{"formula": "tetragonal AgBaFTe", "sg": "P4/nmm", "xc": "PBE", "volume [Å³/atom]": 25.6}
{"formula": "rhombohedral AgAlLi5Sn", "sg": "R3m", "xc": "PBEsol", "volume [Å³/atom]": 16.6}
{"formula": "AuGaTe2", "sg": "R-3m", "case": "at 1 GPa", "xc": "PET-OMat-S (machine-learned potential)", "volume [Å³/atom]": 24.6}
{"formula": "orthorhombic Nb3O8Zr", "sg": "Cmmm", "xc": "SevenNet-l3i5 (machine-learned potential)", "volume [Å³/atom]": 10.8}
{"formula": "monoclinic CGeSn6", "sg": "Cm", "xc": "r2SCAN", "volume [Å³/atom]": 28.3}
{"formula": "Hf2Ti5N7", "sg": "C2/m", "case": "C2/m order with 43% unlike pairs", "xc": "r2SCAN", "volume [Å³/atom]": 10.2}
{"formula": "LuDyFe4", "sg": "F-43m", "xc": "PBEsol", "volume [Å³/atom]": 14.5}
{"formula": "cubic Al2LuO6Y", "sg": "Fm-3m", "case": "under 8 GPa", "xc": "PBEsol", "volume [Å³/atom]": 9.5}
{"formula": "B1 NSc", "xc": "PBE", "volume [Å³/atom]": 11.5, "experimental value": "volume 10.94 Å³/atom (diffraction)"}
{"formula": "rhombohedral O6PbSc2Zr", "sg": "R32", "xc": "PBEsol", "volume [Å³/atom]": 12.7}
{"formula": "trigonal ordered In0.75Ga0.25Se", "sg": "P3m1", "case": "uniaxial [1-100] strain of +2%", "xc": "MACE-MPA-0+D3(BJ) (machine-learned potential)", "volume [Å³/atom]": 29.2}
{"formula": "Y6AlC2Pb", "sg": "P4/mmm", "case": "-1% biaxial strain in the (001) plane", "xc": "PET-OMat-S (machine-learned potential)", "volume [Å³/atom]": 23.1}
{"formula": "monoclinic ordered Mg0.25Cd0.5Zn0.25Te", "sg": "Cm", "xc": "PBEsol", "volume [Å³/atom]": 32.4}
{"formula": "tetragonal InLiO", "sg": "P4222", "case": "under 6 GPa", "xc": "PBE", "volume [Å³/atom]": 15.6}
{"formula": "hexagonal NTi", "sg": "P63/mmc", "xc": "PBEsol", "volume [Å³/atom]": 9.3, "experimental value": "NTi (Fm-3m): volume 9.49 Å³/atom (diffraction)"}
{"formula": "PtCuAl", "sg": "P3m1", "xc": "PBEsol", "volume [Å³/atom]": 13.8}
{"formula": "monoclinic MoRuSe2Te2", "sg": "P2/m", "case": "under 2 GPa", "xc": "PBE", "volume [Å³/atom]": 21.4}
{"formula": "trigonal SSeSn", "sg": "P-3m1", "case": "(0001) in-plane biaxial strain of -0.8%", "xc": "PBE+D3(BJ)", "volume [Å³/atom]": 23.8}
{"formula": "wurtzite MgTe", "case": "Cmc21 symmetry before relaxation", "xc": "PET-OMat-S+D3(BJ) (machine-learned potential)", "volume [Å³/atom]": 33.0, "experimental value": "volume 32.42 Å³/atom (diffraction)"}
{"formula": "trigonal Fe2MnPd", "sg": "P3m1", "xc": "PET-OMat-S (machine-learned potential)", "remark": "not the ground state", "volume [Å³/atom]": 12.4}
{"formula": "orthorhombic CrLi4MoO8", "sg": "Amm2", "case": "uniaxial [010] strain of -2.4%", "xc": "PBEsol", "volume [Å³/atom]": 11.0}
{"formula": "rhombohedral ordered Cd0.8Zn0.2O", "sg": "R-3m", "case": "(0001) in-plane biaxial strain of -0.8%", "xc": "PBEsol", "volume [Å³/atom]": 12.3}
{"formula": "Ba2CoTaO6", "sg": "P4/mmm", "xc": "LDA", "volume [Å³/atom]": 12.5}
{"formula": "monoclinic ordered GeS0.2Se0.4Te0.4", "sg": "Cm", "case": "(001) in-plane biaxial strain of -3%", "xc": "PBEsol", "volume [Å³/atom]": 22.5}
{"formula": "NaLiNb2O6", "sg": "R3", "case": "-3.6% biaxial strain in the (0001) plane", "xc": "PBEsol", "volume [Å³/atom]": 10.8}
{"formula": "rhombohedral B3Ga3Y", "sg": "R3m", "xc": "PBEsol", "volume [Å³/atom]": 16.8}
{"formula": "orthorhombic PtSiZr", "sg": "Pnma", "case": "(001) in-plane biaxial strain of +1.5%", "xc": "MACE-MPA-0 (machine-learned potential)", "volume [Å³/atom]": 16.9, "experimental value": "unstrained PtSiZr (Pnma): volume 16.17 Å³/atom (295 K, diffraction)"}
{"formula": "cubic O2Ti", "sg": "Fd-3m", "case": "uniaxial [001] strain of -2.4%", "xc": "PET-MAD-S 1.6 (machine-learned potential)", "volume [Å³/atom]": 24.1, "experimental value": "unstrained O2Ti (P42/mnm): volume 10.38 Å³/atom (diffraction)"}
{"formula": "InBN2", "sg": "P3m1", "xc": "PBE", "volume [Å³/atom]": 10.9}
{"formula": "monoclinic ordered Zr0.25Ti0.75O2", "sg": "Cm", "case": "(010) in-plane biaxial strain of -3%", "xc": "SevenNet-0+D3(BJ) (machine-learned potential)", "volume [Å³/atom]": 11.9}
{"formula": "monoclinic As4BGa2In", "sg": "Pm", "xc": "PBEsol", "volume [Å³/atom]": 21.5}
{"formula": "trigonal CoF6LiPb", "sg": "P321", "xc": "PBE+U", "volume [Å³/atom]": 14.1}